Simulation summary

Ge5Si2C5 [Pm], neutral silicon vacancy (V_Si) (3-fold site), periodic cell with 24 atoms
functional: SCAN
density of states N(E) averaged over approximately EF ± 0.4 eV: 0.152 states/eV per atom

GeSi3 [Cmcm]
functional: PBE
enthalpy of formation: 0.02 eV atom⁻¹

Fe2Co (010) [Fmmm], film thickness 6.0 Å
functional: PBEsol
work function Φ: 5.01 eV

alpha-SnO, sheet, 1 monolayer
functional: rev-vdW-DF2
energy of cleavage: 0.41 J/m2

WZrSi2, (010) film, about 10 Å thick, orientation given in the ordered crystal's axes, with hafnium in place of the outermost zirconium
functional: PBE
mean distance to the closest neighbouring atom: 2.519 angstrom
thickness between the outermost atoms: 8.932 angstrom
shortest interatomic distance between a substituted site and the remainder of the film: 2.532 angstrom

Hf2TiNb3N6 [P3m1], neutral nitrogen vacancy (V_N) (site 5 of 6), pure-element reservoirs, 48-atom supercell
functional: PBE
ΔEf: 2.92 eV

InBAs2 [P3m1], neutral As vacancy (3-fold site), 36-atom cell, from the pure elements
functional: PBEsol
ΔEf: -0.70 eV

NiCu5 [C2/m]
functional: LDA
density of states N(E) averaged over approximately EF ± 0.2 eV: 0.409 states/eV per atom

Hf2Ta2VC5 [R3m]
functional: MACE-MPA-0 (machine-learned potential)
G_VRH: 211.9 GPa
Hill-averaged Young's modulus: 520.4 GPa
second-order elastic constant C11: 591.8 GPa
second-order elastic constant C12: 169.2 GPa
second-order elastic constant C13: 193.8 GPa
second-order elastic constant C33: 573.1 GPa

Pd [Fm-3m]
functional: revTPSS
unscreened plasma energy averaged over polarisation directions: 7.483 eV
orientationally averaged ρλ figure of merit: 4.147 10⁻¹⁶ Ω m²
observed: plasma energy = 5.5 eV

RbAsO3 [Pm-3m]
functional: PBEsol
bulk modulus: 119 GPa

ordered Sc0.75In0.25N [Pmmm], neutral indium vacancy (V_In), periodic cell with 32 atoms
functional: HSE06
remark: doubtful: the moment doesn't fit the electron count, so bands are partly filled on this k-mesh
calculated max. energy gap near EF: 0.702 eV
calculated energy separation between the highest filled and lowest empty states: 0.000 eV
total magnetic moment per cell: 2 μB
highest spin moment of any atom: 0.295 μB

CoCuAl2 [Pmn2_1]
functional: PBEsol
a-axis lattice constant: 4.136 angstrom
lattice constant b: 4.725 angstrom
cell parameter along the c axis: 5.029 angstrom
crystal density: 5.963 g/cm^3
mean distance to the closest neighbouring atom: 2.465 angstrom
shortest interatomic distance: 2.454 angstrom

scheelite-type BaMoO4 [I4_1/a]
functional: PBE
mean atomic volume: 17.5 Å³/atom
observed: volume = 16.67 Å³/atom (298 K, diffraction)

hcp Cu, neutral copper vacancy (V_Cu), pure-element reservoirs, 36-atom supercell
functional: GFN1-xTB (tight binding)
ΔEf: 0.19 eV
observed: Cu (Fm-3m): vacancy formation energy = 1.28 eV (best value from quenching and positron annihilation)

ScAlBr4Cl2 [P-1]
functional: PBE
remark: doubtful
average electron effective mass: 1.10 m₀

In3NPAs (11-20) [P3m1], film thickness 4.0 Å
functional: PET-OMat-S (machine-learned potential)
surface energy per unit area: 0.31 J/m2

Mn3Co3Sn2 [Amm2], titanium-for-manganese substitution (Ti_Mn) (site 1 of 2), 8.33% Ti doping
functional: PBEsol
density of states N(E) averaged over approximately EF ± 0.4 eV: 1.114 states/eV per atom
spin polarization P close to the Fermi level: -33.49 %
total magnetic moment per cell: 43.15 μB
highest spin moment of any atom: 2.634 μB

Sr2HfSnO6 (100) [I4/m], film thickness 11.4 Å
functional: revPBE
CBM depth below vacuum: 2.81 eV

TiGeSi2N4O2 [P1]
functional: PBE
enthalpy of formation: -1.38 eV atom⁻¹

TiGa3 [Pm-3m], (111) surface, 11.4 Å film
functional: r2SCAN+SOC
remark: doubtful: it includes the strain energy of another functional's geometry
surface energy per unit area: 0.43 J/m2

InAl2Sb3 (11-20) [P3m1], film thickness 4.5 Å
functional: LDA
CBM depth below vacuum: 3.74 eV

sulvanite-type Cu3TaSe4 [P-43m]
functional: r2SCAN
static relative permittivity: 6.8

In [I4/mmm], (100) surface, 11.5 Å film
functional: r2SCAN
surface energy per unit area: 0.47 J/m2
observed: In (I4/mmm): mean surface energy = 0.63 J/m² (generally measured just below melting point)

ordered Sn0.6Ge0.4 (100) [P4/mbm], film thickness 8.0 Å
functional: PBE
mean distance to the closest neighbouring atom: 2.842 angstrom
slab thickness between the outermost nuclei: 6.651 angstrom
shortest interatomic distance: 2.752 angstrom

rutile IrO2, antimony-for-iridium substitution (Sb_Ir), 1 out of 8
functional: PBEsol
a-axis lattice constant: 4.518 angstrom
cell parameter along the c axis: 3.172 angstrom
mean distance between the dopant and its 6 nearest neighbours: 2.007 angstrom
ΔV/V (per-atom volumes): 1.719 %

ordered Ge0.5Si0.5O2 [Cmmm], neutral germanium vacancy (V_Ge), pure-element reservoirs, 24-atom supercell
functional: vdW-DF-cx
remark: doubtful: it includes the strain energy of another functional's geometry
ΔEf: 10.11 eV

MgSiN2 [R-3m], (11-20) surface, 7.1 Å film
functional: LDA
remark: doubtful: it includes the strain energy of another functional's geometry
surface energy per unit area: 2.83 J/m2

rock-salt PbS (001), film thickness 14.8 Å
functional: HSE06
CBM depth below vacuum: 3.36 eV
observed: PbS (Fm-3m): electron affinity = 4.6 eV (300 K)

ZnSiO3 [Cm], neutral Zn vacancy (4-fold site), 40-atom cell
functional: PBE
remark: doubtful: the cells may differ in a second way, such as a distortion that only some of them made, so their differences needn't come from the stated change
average nearest-neighbor outward relaxation at the defect site: -0.144 angstrom
maximum host-atom displacement: 0.711 angstrom

ordered Si0.5Ge0.5 [Imm2]
functional: PBEsol
a-axis lattice constant: 3.932 angstrom
lattice constant b: 11.78 angstrom
cell parameter along the c axis: 5.556 angstrom
crystal density: 3.900 g/cm^3
mean distance to the closest neighbouring atom: 2.378 angstrom
mean bond length at the Ge site for 4-fold coordination: 2.425 angstrom

rock-salt NbC [Fm-3m]
functional: PBEsol
a-axis lattice constant: 4.451 angstrom
crystal density: 7.901 g/cm^3
mean distance to the closest neighbouring atom: 2.226 angstrom
mean bond length at the Nb site for 6-fold coordination: 2.226 angstrom
observed: a = 4.461 Å (γ, fcc (rock-salt)), density = 7780 kg/m³ (298 K)